Computed values

At the HSE06 level, K2V3O8 (space group No. 100) (remark: the magnetic order is undecided) shows a highest magnetic moment on any atom of 0.67 Bohr magnetons, a saturation magnetic polarisation Js of 0.05 T and an energy by which FM order is favored over the best competing order of 0.0 meV per magnetic atom. When it is measured, the ordered moment is 0.72 μB (single crystal, for V, 1.6 K, single-crystal neutron diffraction).
At the r2SCAN+rVV10 level, Cu2VTe2 (space group No. 166) shows a highest magnetic moment on any atom of 2.47 Bohr magnetons, a saturation magnetic polarisation Js of 0.00 T and an energy by which FM order is favored over the best competing order of -42 meV per magnetic atom.
At the r²SCAN level, ScMn6Si6 (space group No. 191) shows a highest magnetic moment on any atom of 2.21 Bohr magnetons, a saturation magnetic polarisation Js of 0.00 T, a magnitude of the spin polarization at the Fermi level of 0.00 % and an energy by which FM order is favored over the best competing order of -12 meV per magnetic atom.
According to r²SCAN, NiPtO3 (space group No. 148) has a highest magnetic moment on any atom of 1.59 Bohr magnetons, a saturation magnetic polarisation Js of 0.00 T and an energy by which FM order is favored over the best competing order of -6 meV per magnetic atom.
According to r²SCAN, LuVSe2 (space group No. 166) has a highest magnetic moment on any atom of 2.46 Bohr magnetons, a saturation magnetic polarisation Js of 0.35 T, a magnitude of the spin polarization at the Fermi level of 31 % and an energy by which FM order is favored over the best competing order of 67 meV per magnetic atom.
According to r2SCAN+U, VOF (space group No. 62) has a highest magnetic moment on any atom of 1.52 Bohr magnetons, a saturation magnetic polarisation Js of 0.65 T and an energy by which FM order is favored over the best competing order of 3 meV per magnetic atom.
At the r2SCAN+U level, FeTiO3 (space group No. 33) shows a highest magnetic moment on any atom of 3.40 Bohr magnetons, a saturation magnetic polarisation Js of 0.00 T and an energy by which FM order is favored over the best competing order of -18.8 meV per magnetic atom. When FeTiO3 (ilmenite, R-3) is measured, the ordered moment is 4 μB (for Fe).
At the r²SCAN level, FeCo7 (space group No. 225) shows a highest magnetic moment on any atom of 2.93 Bohr magnetons, a saturation magnetic polarisation Js of 2.07 T, a magnitude of the spin polarization at the Fermi level of 59 % and an energy by which FM order is favored over the best competing order of 184 meV per magnetic atom.
At the r²SCAN level, MnSnN2 (space group Pna21) shows a highest magnetic moment on any atom of 3.88 Bohr magnetons, a saturation magnetic polarisation Js of 0.00 T and an energy by which FM order is favored over the best competing order of -153 meV per magnetic atom.
At the r²SCAN level, AlCr(BO3)2 (space group No. 12) shows a highest magnetic moment on any atom of 2.40 Bohr magnetons, a saturation magnetic polarisation Js of 0.00 T and an energy by which FM order is favored over the best competing order of -14 meV per magnetic atom.
At the r2SCAN+rVV10 level, Ta2Fe4ZnSn (space group No. 123) shows a highest magnetic moment on any atom of 2.16 Bohr magnetons, a saturation magnetic polarisation Js of 0.00 T, a magnitude of the spin polarization at the Fermi level of 0.00 % and an energy by which FM order is favored over the best competing order of -178 meV per magnetic atom.
At the r2SCAN+U level, Bi3Fe5O12 (space group No. 161) shows a highest magnetic moment on any atom of 4.04 Bohr magnetons, a saturation magnetic polarisation Js of 0.00 T and an energy by which FM order is favored over the best competing order of -175 meV per magnetic atom. Measurements on Bi3Fe5O12 (garnet, Ia-3d) find a saturation magnetisation of 0.14 T (pulsed laser deposited film).
According to r2SCAN+U, PbCuGe2O6 (space group P21/c) has a highest magnetic moment on any atom of 0.73 Bohr magnetons, a saturation magnetic polarisation Js of 0.00 T and an energy by which FM order is favored over the best competing order of -4 meV per magnetic atom.
At the r²SCAN level, PaSn4 (space group No. 87) shows a highest magnetic moment on any atom of 0.78 Bohr magnetons, a saturation magnetic polarisation Js of 0.00 T, a magnitude of the spin polarization at the Fermi level of 0.00 % and an energy by which FM order is favored over the best competing order of -9 meV per magnetic atom.
According to r²SCAN, Ba4Ru3O15 (space group Cmc21) (remark: the magnetic order is undecided) has a highest magnetic moment on any atom of 0.42 Bohr magnetons, a saturation magnetic polarisation Js of 0.00 T and an energy by which FM order is favored over the best competing order of -3 meV per magnetic atom.
According to r²SCAN, Sr3Ti2TaO9 (space group No. 165) (remark: the magnetic order is undecided) has a highest magnetic moment on any atom of 0.21 Bohr magnetons, a saturation magnetic polarisation Js of 0.00 T, a magnitude of the spin polarization at the Fermi level of 0.00 % and an energy by which FM order is favored over the best competing order of -5 meV per magnetic atom.